DFT results

Crystal  Space group  Case  expt.  Functional  Remark  Result
SnMoS4  -  sheet  -  r²SCAN  -  vacuum work function 6.2 eV
2H-tin disulfide  #164  -  band gap 2.3 eV (hexagonal)  GW (G0W0 from PBE)  -  calculated band gap 1.9 eV
hexagonal vanadium carbide  #194  wurtzite starting geometry  VC (NaCl type, Fm-3m): formation enthalpy -101.9 kJ/mol  PET-MAD-S 1.6 (machine-learned potential)  -  E_form -0.5 eV per atom
rhombohedral zirconium niobium molybdenum carbide (Zr2Nb2MoC5)  #166  +3% biaxial strain in (11-20), no Poisson relaxation  -  GGA-PBE  -  average nearest-neighbor distance ⟨dNN⟩ 2.291 Å; smallest first-neighbour distance of carbon 2.254 Å; distance from C to its farthest first-shell neighbor 2.414 Å
hexagonal Na2LiSbO4  #187  -  -  MACE-MPA-0 (machine-learned potential)  -  mean atomic volume 13 Å3/atom
trigonal indium gallium aluminum nitride (InGa3Al2N6)  #156  -  -  PET-OMAD-S (machine-learned potential)  -  GH 91.09 GPa; polycrystalline Young's modulus (Hill) 232.7 GPa; second-order elastic constant C11 304.4 GPa; second-order elastic constant C12 119.3 GPa; second-order elastic constant C13 92.06 GPa; second-order elastic constant C33 354.2 GPa
rhombohedral InAlPAs  #160  -0.5% isotropic strain within the (0001) plane  -  GGA-PBEsol  without LO-TO splitting  highest-frequency Γ mode without LO–TO splitting 383 1/cm
WMoS2Se2  P-6m2  -  -  LDA  -  hole effective mass (harmonic mean over directions) 0.715 m_e
orthorhombic TiNiGeSi  #31  -  -  r²SCAN  -  mean atomic volume 14 Å3/atom
Pb2SSe  R-3m  -  -  vdW-DF-cx  -  mean atomic volume 28 Å3/atom
SiGe  Imm2  -  -  GFN1-xTB (tight binding)  -  GH 39.06 GPa; polycrystalline Young's modulus (Hill) 100.2 GPa
tetragonal Fe2CoPd intermetallic  #123  -4.5% biaxial strain in (001), no Poisson relaxation  -  vdW-DF-cx  -  net spin moment 1.8 μB/atom
rhombohedral Mg2AsF  #160  -  -  LDA  doubtful; without LO-TO splitting  highest-frequency Γ mode without LO–TO splitting 352 1/cm
trigonal Zn4SSeTe2  #156  -  -  Stillinger-Weber (force field)  -  mean atomic volume 25 Å3/atom
BaSr2Ti3O9  P-3m1  -0.5% biaxial strain in the (0001) plane  -  mBJ  -  calculated band gap 2.8 eV
monoclinic yttrium tantalate  #12  -  YTaO4 (P2/c): Young's modulus 182 GPa (film, nanoindentation)  MACE-MPA-0+D3(BJ) (machine-learned potential)  -  GH 38.36 GPa; polycrystalline Young's modulus (Hill) 105.9 GPa; Voigt-Reuss-Hill Poisson ratio ν_VRH 0.381; isotropic aggregate VP 5.775 km/s; isotropic aggregate VS 2.533 km/s; Debye temperature from elastic constants 341.8 K
CaLa2SnO6  P21/c  -  -  GGA-PBE  -  calculated band gap 3.8 eV
polydymite (trinickel tetrasulfide)  -  uniaxially strained by +3% along [111]  unstrained Ni3S4 (Fd-3m): a = 9.471 Å; unstrained Ni3S4 (polydymite, Fd-3m): density 4.77 g/cm³  r²SCAN  -  length of lattice vector a 9.430 Å; density ρ 4.826 g cm⁻³; average nearest-neighbor distance ⟨dNN⟩ 2.205 Å; smallest first-neighbour distance of sulfur 2.171 Å; distance from S to its farthest first-shell neighbor 2.284 Å; mean transverse normal strain -0.921 %
Na4BN2Cl  P4/mmm  -  -  GGA-PBEsol  doubtful  c-axis lattice parameter 9.018 Å
tetragonal WGeO4  #123  -  -  rev-vdW-DF2  -  mean atomic volume 10 Å3/atom
tetragonal strontium tin titanium oxide (Sr3SnTi2O9)  #123  -  -  GGA-PBE  -  lowest optical phonon frequency at Γ (imaginary shown as negative) -186.4 1/cm
rhombohedral ordered Sr0.5Ca0.5Te  #166  -  -  HSE06@PBE  -  calculated band gap 2.2 eV
Hf5SiN8  I-4  -  -  GGA-PBEsol  -  calculated min. direct gap 1.787 eV
orthorhombic WSi2C3  #44  -  -  SevenNet-l3i5 (machine-learned potential)  -  mean atomic volume 11 Å3/atom